DFT results

1. Ba<sub>2</sub>SeH<sub>2</sub> [No. 139], biaxially strained by -0.5% in the (100) plane: HISS calculated direct band gap 3.284 eV, ΔE vs. the undeformed cell 0.336 meV/atom, half-trace of the in-plane stress tensor (compression negative) -0.450 GPa
2. KCuCl<sub>2</sub> [No. 166], biaxially strained by -1% in the (0001) plane: rSCAN calculated direct band gap 3.533 eV
3. In2Ga5Sb7 [R3m]: HSE calculated direct band gap 0.289 eV
4. K<sub>3</sub>InBr<sub>4</sub> [No. 139]: evGW@r²SCAN calculated direct band gap 4.743 eV
5. LiCaP [No. 187]: r²SCAN calculated direct band gap 1.765 eV
6. SnSi3 [P3m1]: HSE12s calculated direct band gap 0.610 eV
7. Cd<sub>2</sub>P<sub>2</sub>O<sub>7</sub> [No. 12], in the Co<sub>2</sub>P<sub>2</sub>O<sub>7</sub> lattice: evGW@r²SCAN calculated direct band gap 7.923 eV
8. ordered InOI<sub>0.75</sub>Br<sub>0.25</sub> [No. 8]: HSE06+D3(BJ) calculated direct band gap 1.979 eV, hole effective mass (harmonic mean over directions) 0.615 m_0
9. Cu<sub>3</sub>VS<sub>3</sub>Se [No. 160], uniaxial [11-20] strain of +1.5%, laterally clamped: HSE calculated direct band gap 2.289 eV, ΔE vs. the undeformed cell 0.932 meV/atom, uniaxial stress (tension positive) 0.963 GPa
10. Sc<sub>3</sub>TaO<sub>7</sub> [No. 20]: PBEsol0 calculated direct band gap 5.945 eV
11. C<sub>2</sub>N<sub>2</sub> [No. 61], under 3 GPa pressure: r²SCAN+D3(BJ)-ATM calculated direct band gap 4.231 eV
12. Mg3Hg2ZnS6 [P3m1], on the lattice of Cd3Hg2ZnS6: HSE calculated direct band gap 1.506 eV
13. NaLi<sub>3</sub>TiS<sub>4</sub> [No. 215]: LDA calculated direct band gap 2.770 eV
14. O1-NiO2 [P-3m1], +1.5% shear strain between [11-20] and [0001]: LDA (VWN) calculated direct band gap 1.160 eV
15. ordered Cd<sub>0.25</sub>Hg<sub>0.75</sub>O [No. 6], under biaxial strain of +2% in the (010) plane, other dimensions fixed: HSEsol+SOC calculated direct band gap 2.051 eV
16. ordered Mg<sub>0.5</sub>Hg<sub>0.5</sub>SnP<sub>2</sub> [No. 82], uniaxial [001] strain of -0.8%: HSE calculated direct band gap 1.306 eV, ΔE vs. the undeformed cell 0.272 meV/atom, uniaxial stress (tension positive) -0.429 GPa
17. SnSb<sub>2</sub>Te<sub>4</sub> [No. 166]: LC-ωPBE calculated direct band gap 3.521 eV
18. BeZn<sub>7</sub>S<sub>5</sub>Se<sub>3</sub> [No. 156]: HSE calculated direct band gap 2.821 eV
19. Mg<sub>2</sub>Zn<sub>2</sub>OTe<sub>3</sub> [No. 8]: HSE calculated direct band gap 0.718 eV
20. Ag<sub>2</sub>O<sub>3</sub> [No. 43], under biaxial strain of -3% in the (100) plane, other dimensions fixed: r²SCAN0 calculated direct band gap 3.163 eV, ΔE vs. the undeformed cell 19.09 meV/atom, half-trace of the in-plane stress tensor (compression negative) -8.897 GPa
21. ordered Ca<sub>2</sub>NCl<sub>0.5</sub>I<sub>0.5</sub> [No. 187], uniaxial [11-20] strain of -1%: GLLB-SC calculated direct band gap 4.439 eV
22. Li<sub>3</sub>ReO<sub>4</sub> [No. 121], under 5 GPa pressure: GW (G0W0 from r²SCAN) calculated direct band gap 2.333 eV
23. In3Al2AsSb4 [R3m]: r²SCAN+rVV10 (remark: doubtful: the gap is so narrow that the bands may be crossed or inverted) calculated direct band gap 0.022 eV
24. HfGeO4 [I41/amd]: mTASK calculated direct band gap 6.432 eV
25. BaSr<sub>2</sub>Al<sub>4</sub>O<sub>9</sub> [No. 166]: HSE calculated direct band gap 5.231 eV
26. Sr<sub>2</sub>Sb<sub>2</sub>O<sub>2</sub>S<sub>3</sub> [No. 12], biaxially strained by +1.2% in the (001) plane: DD-RSH-CAM calculated direct band gap 1.799 eV [expt.: unstrained Sr2Sb2O2S3 (P21/c): band gap = 2.44 eV (powder, diffuse reflectance)]
27. In2GaP2As [I-4m2], +3% biaxial strain in the (001) plane: HSE calculated direct band gap 1.028 eV
28. Ba<sub>2</sub>Mg<sub>2</sub>As<sub>2</sub>O [No. 194]: HSE calculated direct band gap 2.149 eV
29. Al<sub>2</sub>NP [No. 160]: r²SCAN0 calculated direct band gap 1.272 eV
30. GaSb, under 3 GPa pressure: LDA calculated direct band gap 0.439 eV [expt.: GaSb (zinc blende, F-43m) at ambient pressure: band gap = 0.72 eV (300 K, optical absorption)]
31. CaTiF6 [Fm-3m]: HSE calculated direct band gap 7.065 eV
32. CdSnPAs [No. 24], biaxially strained by +1% in the (100) plane: r²SCAN+D3(BJ)-ATM calculated direct band gap 0.373 eV